{"compound": "AlSBr", "space_group": "C2/m", "method": "HSE06+D3", "remark": "without LO-TO splitting", "maximum zone-center phonon frequency (no LO-TO splitting) [1/cm]": 514}
{"compound": "InB₃Sb₂As₂", "space_group": "Amm2", "method": "PBEsol", "remark": "without LO-TO splitting", "maximum zone-center phonon frequency (no LO-TO splitting) [1/cm]": 593}
{"compound": "magnesium platinum oxide (MgPt₃O₈)", "space_group": "R3̄m", "method": "BEEF-vdW", "remark": "without LO-TO splitting", "maximum zone-center phonon frequency (no LO-TO splitting) [1/cm]": 577}
{"compound": "niobium iron nickel silicide (NbFeNiSi₂)", "space_group": "I4̄m2", "method": "optPBE-vdW", "remark": "without LO-TO splitting", "maximum zone-center phonon frequency (no LO-TO splitting) [1/cm]": 528}
{"compound": "WGeSi", "space_group": "Cmmm", "method": "PBEsol", "remark": "without LO-TO splitting", "maximum zone-center phonon frequency (no LO-TO splitting) [1/cm]": 402}
{"compound": "β-cristobalite SiO₂", "space_group": "I4̄2d", "system": "(110) biaxial strain, ε = +3%", "experiment": "unstrained SiO2 (P42/mnm): highest zone-centre phonon = 966.2 cm⁻¹ (Raman)", "method": "non-SCC DFTB (tight binding)", "remark": "without LO-TO splitting", "maximum zone-center phonon frequency (no LO-TO splitting) [1/cm]": 1182}
{"compound": "ZnPt₂In intermetallic", "space_group": "Pmm2", "system": "(010) biaxial strain, ε = +0.5%", "method": "r2SCAN", "remark": "without LO-TO splitting", "maximum zone-center phonon frequency (no LO-TO splitting) [1/cm]": 192}
{"compound": "ScSr₂O₃Cl", "space_group": "P4/nmm", "system": "+1.5% uniaxial strain parallel to [110]", "method": "PBEsol", "remark": "without LO-TO splitting", "maximum zone-center phonon frequency (no LO-TO splitting) [1/cm]": 653}
{"compound": "beryllium zinc selenide (BeZnSe₂)", "space_group": "Pna2₁", "system": "1.5 GPa", "method": "PBEsol", "remark": "without LO-TO splitting", "maximum zone-center phonon frequency (no LO-TO splitting) [1/cm]": 532}
{"compound": "calcium beryllium fluoride (CaBeF₄)", "space_group": "I4₁/a", "method": "r2SCAN", "remark": "without LO-TO splitting", "maximum zone-center phonon frequency (no LO-TO splitting) [1/cm]": 790}
{"compound": "Ti2WIn", "space_group": "P4/mmm", "system": "+2% uniaxial strain along [110]", "method": "HSE06", "remark": "without LO-TO splitting", "maximum zone-center phonon frequency (no LO-TO splitting) [1/cm]": 309}
{"compound": "lead telluride (PbTe)", "space_group": "P6₃/mmc", "experiment": "PbTe (Fm-3m): highest zone-centre phonon = 31.69 cm⁻¹ (300 K, zone-centre TO phonon)", "method": "LDA", "remark": "without LO-TO splitting", "maximum zone-center phonon frequency (no LO-TO splitting) [1/cm]": 112}